Simulation summary

Co<sub>2</sub>CuNi<sub>3</sub> (P-3m1) / EAM (force field) / Voigt–Reuss–Hill shear modulus: 75.17 GPa / aggregate Young's modulus Y (VRH): 196.8 GPa / elastic modulus C<sub>11</sub>: 298.1 GPa / elastic modulus C<sub>12</sub>: 121.1 GPa / elastic modulus C<sub>13</sub>: 96.94 GPa / elastic modulus C<sub>33</sub>: 317.5 GPa
In<sub>3</sub>La<sub>4</sub> (R-3), (11-20) facet, 14.6 Å film / HSE06 hybrid DFT / N(E) within ~0.2 eV of E<sub>F</sub>: 0.639 states/eV per atom
Cs3RbCd2Pb2 (Pm), neutral Pb-on-Cd antisite, 32-atom cell / r2SCAN meta-GGA / average displacement of first-nearest-neighbor atoms away from the defect site: 0.036 Å / maximum host-atom displacement Δr<sub>max</sub>: 0.273 Å
As<sub>2</sub>P<sub>3</sub>Ta<sub>5</sub> (P-6m2), P<sub>As</sub><sup>×</sup> center, 30-atom cell, from the pure elements / DFT (PBEsol) / formation energy E<sub>f</sub>: -0.75 eV
Cs<sub>2</sub>F<sub>6</sub>FeRb (Fm-3m), (110) facet, 13.0 Å film / EV93 / total magnetic moment per atom: 0.50 μB/atom
ZrS2Br2, neutral S-on-Br antisite in a sheet, 30-atom cell / DFT (PBEsol) / net spin magnetisation per cell: 1 μ_B / maximum atom-resolved spin moment: 0.146 μ_B
GeSe (Imm2), (010) facet, 15.8 Å film / r2SCAN meta-GGA / conduction band minimum below the vacuum level: 4.45 eV; vs observed: GeSe (Pnma): electron affinity = 4.27 eV (ionisation energy less the band gap)
As<sub>2</sub>O<sub>6</sub>Ra (P-31m), (10-11) facet, 7.0 Å film / BEEF-vdW (remark: doubtful: it includes the strain energy of another functional's geometry) / surface energy γ: 0.38 J/m^2
Ba<sub>2</sub>PPd<sub>6</sub>Sn (R-3m), Sn<sub>Pd</sub><sup>×</sup> center, 30-atom cell / DFT (PBEsol) (remark: doubtful: the average over energy may be far from the value at the Fermi level itself, and can even change the other way) / N(E) within ~0.4 eV of E<sub>F</sub>: 0.425 states/eV per atom
CoGa<sub>2</sub>Mn (I4/mmm), Cd<sub>Ga</sub> center, 1 in 16 / r2SCAN meta-GGA (remark: doubtful: it relaxed to a cell whose proportions differ from the given one's by over 8%) / N(E) within ~0.4 eV of E<sub>F</sub>: 0.422 states/eV per atom / net spin magnetisation per cell: 0.002 μ_B / maximum atom-resolved spin moment: 3.616 μ_B
CoFeP<sub>2</sub>Pd<sub>2</sub> (P-4m2), Cl<sub>P</sub> center, 1 in 8 / DFT (PBEsol) / N(E) within ~0.4 eV of E<sub>F</sub>: 0.497 states/eV per atom
La3In2, (010) film, about 7 Å thick / v2-sregTM / work function Φ: 4.11 eV
Co<sub>9</sub>TiV<sub>2</sub> (P4/mmm), Vac<sub>Co</sub><sup>×</sup> center (site 1 of 4), 48-atom cell / DFT (PBEsol) / average displacement of first-nearest-neighbor atoms away from the defect site: -0.014 Å / maximum host-atom displacement Δr<sub>max</sub>: 0.084 Å
B<sub>2</sub>C<sub>2</sub>Sr (P4/mbm), (100) facet, 5.4 Å film / r2SCAN meta-GGA / calculated minimum direct energy gap: 1.867 eV
CoI<sub>3</sub> (R-3), sheet, 2 layers / HSE06 hybrid DFT / calculated band gap: 1.77 eV
As<sub>2</sub>Ga<sub>3</sub>P (Pm), V<sub>As</sub><sup>×</sup> center (site 4 of 4), 24-atom cell, from the pure elements / r2SCAN meta-GGA / formation energy E<sub>f</sub>: 3.46 eV
BaMg2 (P63/mmc), La substituting for Ba, 1 in 12 / HSE06 hybrid DFT / N(E) within ~0.4 eV of E<sub>F</sub>: 0.684 states/eV per atom
Mn5Al8 (R3m), As substituting for Al (next to 9 Al and 3 Mn), 1 in 16 / HLE17 / N(E) within ~0.4 eV of E<sub>F</sub>: 0.512 states/eV per atom / spin polarisation of the electronic states near the Fermi level: -31.77 % / net spin magnetisation per cell: 27.71 μ_B / maximum atom-resolved spin moment: 3.091 μ_B
Rh<sub>3</sub>W (P6<sub>3</sub>/mmc), Ir<sub>W</sub> center, 1 in 6 / r2SCAN meta-GGA / unit-cell parameter a: 5.463 Å / unit-cell parameter c: 4.341 Å / average distance from the dopant site to its 12 nearest neighbors: 2.712 Å / volume change per atom: -0.083 %
Li<sub>3</sub>O<sub>4</sub>Sb (P2/c), (110) facet, 7.6 Å film / DFT-LDA / ionisation energy: 4.76 eV
Cr<sub>12</sub>PdRh<sub>3</sub> (Fm-3) / revTPSS (remark: doubtful: it includes the strain energy of another functional's geometry) / formation energy per atom: 0.15 eV atom⁻¹
CoFeNi<sub>3</sub> (I4mm), (110) facet, 5.2 Å film / r2SCAN+rVV10 / work function Φ: 4.76 eV
B<sub>8</sub>Nb<sub>3</sub>Ta<sub>3</sub> (P-1) / HSE06 hybrid DFT / formation energy per atom: -0.90 eV atom⁻¹
Hf3Zr3C2N4 (P3m1), Ge substituting for C (next to 6 Zr), 1 in 6 / HSE06 hybrid DFT / substitution energy: 3.89 eV